HfZrS2O2 [Cmmm] by SevenNet-0 (machine-learned potential) → bulk modulus K 128 GPa
CdIn2Se4 [P-42m], Ag substituting for Cd, 1 in 4 by PW91 → calculated maximum bandgap in the neighbourhood of the Fermi energy 0.804 eV, calculated ε(lowest unoccupied) − ε(highest occupied) 0.000 eV [experimental value: undoped CdIn2Se4 (α, P-42m): band gap 1.55 eV (indirect, photoconductivity)]
titanium molybdenum nitride TiMoN2 [#194], neutral molybdenum vacancy (V_Mo), 32-atom cell by PBEsol → average nearest-neighbor outward relaxation at the defect site 0.049 angstrom, maximum host-atom displacement 0.167 angstrom
ordered Al0.75In0.25N [#215], carbon replacing nitrogen (C_N), 1 in 16 by PBEsol → net magnetic moment of the simulation cell (spin only) 1 μ_B, maximum local spin moment 0.255 μ_B
silver oxide AgO, slab model of the (101) surface, about 8 Å thick by PBEsol → work function φ 5.5 eV
PdPtTe2 [P21/m], Ag substituting for Pt, 25% Ag by PBEsol → unit-cell parameter a 6.844 angstrom, cell parameter along the b axis 4.004 angstrom, c lattice constant 6.941 angstrom, average distance from the dopant site to its 6 nearest neighbors 2.722 angstrom, per-atom volume change ΔV/V0 0.615 %
Ge2 Sb2 Se5 [#164] by r2SCAN+rVV10 → heat of formation -0.2 eV atom⁻¹
intermetallic V2Mn [#164] by SevenNet-l3i5 (machine-learned potential) (remark: without LO-TO splitting) → ω_max(Γ) 231 cm-1
Ge2 Pb1 Si1 [#160] by MS2 → DOS near EF (about ±0.2 eV) 0.112 states/eV per atom
indium gallium aluminum nitride InGaAl2N4 [#82], (100) slab, 9.1 Å film by r2SCAN+D3(BJ)-ATM → E_vac − E_VBM 5.0 eV
Mg3 O12 Si2 Sn2 Zn1 [#146] by MACE-MPA-0+D3(BJ) (machine-learned potential) → bulk modulus K 162 GPa
Ga1 In1 S1 Se1 [#160], 2D form, 2 layers by PBE+D3(BJ) (remark: doubtful) → electron affinity (EA) 5.0 eV
Ge1 Pd2 Pt2 Si3 [#6] by PET-OMAD-S (machine-learned potential) → heat of formation -0.6 eV atom⁻¹
scandium tantalum lead germanide ScTaPb2Ge2 [#5] by PW91 → calculated band gap 0.0 eV
Al3 As3 In1 N1 [#8], neutral indium-on-arsenic antisite defect (In_As) (site 1 of 2), 32-atom cell, from the pure elements by PET-OMat-S (machine-learned potential) → formation energy E_f 2.5 eV
C [#166], 2D form, 2 layers by LDA (remark: doubtful) → work function φ 4.5 eV [experimental value: C (graphene monolayer, P63/mmc): work function 4.4 eV (monolayer, UPS)]